DFT results

HfPdFeGa [No. 119] was studied in DFT (r2SCAN), where its DOS near E_F (about ±0.4 eV) equals 0.587 states/eV per atom and its largest on-site spin moment equals 2.046 μ_B.
Within DFT (PBEsol), K7CuO4 [No. 44] (keeping the K7NaO4 lattice) is found to have a DOS near E_F (about ±0.4 eV) of 0.405 states/eV per atom.
Sc4SbTe3 [No. 69] was studied in DFT (r2SCAN), where its DOS near E_F (about ±0.4 eV) equals 0.638 states/eV per atom.
Within DFT (r2SCAN), Sc2HfNiCu2Al3 [Amm2] is found to have a DOS near E_F (about ±0.4 eV) of 0.476 states/eV per atom.
C14 Mo2Co3Si (keeping the Mn2Co3Si lattice) was studied in optB88-vdW, where its DOS near E_F (about ±0.4 eV) equals 1.294 states/eV per atom.
Within r2SCAN+D3(BJ), C8H6P2O2Te4 [No. 2] (under 1.5 GPa pressure) is found to have a DOS near E_F (about ±0.4 eV) of 0.098 states/eV per atom.
Within DFT (PBEsol), NpNi2Si2 [No. 139] is found to have a DOS near E_F (about ±0.4 eV) of 1.672 states/eV per atom and a largest on-site spin moment of 3.220 μ_B.
Within MS1, TaGaF3 [Pm-3m] (remark: doubtful: a missing or small moment may come from starting with too little spin, or none) is found to have a DOS near E_F (about ±0.4 eV) of 1.042 states/eV per atom.
InSbTe2 [No. 123] was studied in DFT (r2SCAN) (remark: doubtful: the average over energy may be far from the value at the Fermi level itself, and can even change the other way), where its DOS near E_F (about ±0.4 eV) equals 0.374 states/eV per atom.
Within optB88-vdW, MnFePtPd [No. 44] is found to have a DOS near E_F (about ±0.4 eV) of 1.199 states/eV per atom and a largest on-site spin moment of 3.303 μ_B.
Within rMS-RPBEl, TiAlB4 [No. 191] (+3% biaxial strain in (11-20), no Poisson relaxation) is found to have a DOS near E_F (about ±0.4 eV) of 0.213 states/eV per atom.
Within rMGGAC, Cs2MoI3Br3 [P-3m1] is found to have a DOS near E_F (about ±0.4 eV) of 0.404 states/eV per atom, a spin polarization near the Fermi level of 61.27 % and a largest on-site spin moment of 1.845 μ_B.
Within rev-vdW-DF2, Ti3ZrS3Se5 [No. 8] (under 8 GPa pressure) (remark: doubtful: the average over energy may be far from the value at the Fermi level itself, and can even change the other way) is found to have a DOS near E_F (about ±0.4 eV) of 0.309 states/eV per atom.
Within SG4, W4Nb3ReSn4 [No. 38] is found to have a DOS near E_F (about ±0.4 eV) of 0.570 states/eV per atom.
TaMoCN [No. 186] (25% unlike-species pairs, P3m1 ordering) was studied in DFT (PBEsol) (remark: doubtful: a label or description may not fit the structure that was computed), where its DOS near E_F (about ±0.4 eV) equals 0.456 states/eV per atom and its configurational energy relative to the ordered P3m1 structure containing 12% unlike pairs equals 25.52 meV/atom.
Within hybrid DFT (HSE06), WTiSn2Se8 [No. 12] (+1% isotropic strain within the (001) plane) (remark: doubtful: the average over energy may be far from the value at the Fermi level itself, and can even change the other way) is found to have a DOS near E_F (about ±0.4 eV) of 0.347 states/eV per atom.
Sr3Fe2O4Cl2 [I4/mmm] was studied in DFT (r2SCAN), where its DOS near E_F (about ±0.4 eV) equals 0.232 states/eV per atom, its spin polarization near the Fermi level equals -69.06 % and its largest on-site spin moment equals 3.476 μ_B. Experiment gives it an ordered moment of 2.82 μB (for Fe).
Within DFT (r2SCAN), YZnAl [P63/mmc] (on the lattice of YZnSn) is found to have a DOS near E_F (about ±0.4 eV) of 0.601 states/eV per atom.
Within vdW-DF-cx, LaY2O4 [No. 63] (remark: doubtful: the average over energy may be far from the value at the Fermi level itself, and can even change the other way) is found to have a DOS near E_F (about ±0.4 eV) of 0.245 states/eV per atom.
Within DFT (PBEsol), Ir7NiGe4 [No. 12] is found to have a DOS near E_F (about ±0.4 eV) of 0.597 states/eV per atom.
Ni8As2P [No. 12] (-0.8% isotropic strain within the (001) plane) was studied in hybrid DFT (HSE06), where its DOS near E_F (about ±0.4 eV) equals 0.315 states/eV per atom.
Ta5B6 [Cmmm] was studied in BLYP, where its DOS near E_F (about ±0.4 eV) equals 0.259 states/eV per atom.
Within DFT (PBEsol), SnPb9Si2 [No. 115] is found to have a DOS near E_F (about ±0.4 eV) of 0.267 states/eV per atom.
Within DFT (r2SCAN), Mn3Sn2Se2 [R-3m] (no spin) is found to have a DOS near E_F (about ±0.4 eV) of 1.341 states/eV per atom.